First-principles data

Pb5SnSe6 (No. 164), +3% strain applied along the [0001] axis; PET-OMAD-S (machine-learned potential); volume 28.2 Å³ per atom
MoAg (R-3m); WC; volume 16.0 Å³ per atom
Cs2CoSeSF (Cm), +1% uniaxial strain along [11-20]; DFT (r2SCAN); volume 23.4 Å³ per atom
CdZnGe2As4 (No. 82); DFT (r2SCAN); volume 23.9 Å³ per atom
In3PBi2 (P4/mmm); hybrid DFT (HSE06); volume 26.0 Å³ per atom
Hf2CrMn (No. 225), -3% strain applied along the [111] axis; DFT (LDA); volume 15.0 Å³ per atom
Cr4AgHgSe8 (No. 216), parallel magnetic moments; WC; volume 21.5 Å³ per atom
Mo2CrRuN4 (No. 164); hybrid DFT (HSE06); volume 9.4 Å³ per atom
Cs4CdAs2 (R-3m); HISS; volume 48.5 Å³ per atom
Sr2AgHgBi2 (P3m1); MACE-MPA-0 (machine-learned potential); volume 32.2 Å³ per atom
ilmenite cadmium metastannate, -1.2% strain applied along the [1-100] axis; DFT (r2SCAN); volume 13.0 Å³ per atom
Sc6MgZnN2 (No. 155); DFT (r2SCAN); volume 17.7 Å³ per atom
BaSe (P63/mmc); DFT-PBEsol; volume 34.6 Å³ per atom [experiment: BaSe (Fm-3m): volume = 35.94 Å³/atom (diffraction)]
TiPt2Se6 (No. 12); rev-vdW-DF2; volume 22.0 Å³ per atom
TiVN2 (No. 166), under biaxial strain of -2.25% in the (0001) plane; DFT-PBEsol; volume 8.6 Å³ per atom
V4Pd4AgAu3 (C2), +0.5% biaxial strain in the (001) plane; MACE-MPA-0 (machine-learned potential); volume 15.5 Å³ per atom